Calculated properties

Task: estimate the PBEsol result for HfO2 (P42/nmc) (+3% uniaxial strain along [001]).
Answer: E$_{strained}$ − E$_{unstrained}$ 8.406 meV atom⁻¹ and uniaxial tensile stress (negative in compression) 8.266 GPa

When unstrained HgS (F-43m) is measured, the volume is 25.05 Å³/atom (diffraction).
Q: What does r2SCAN give for zinc-blende mercury(II) sulfide ([001] axis strained uniaxially by +0.5%)?
A: The average volume per atom is 26.1 Å³/atom.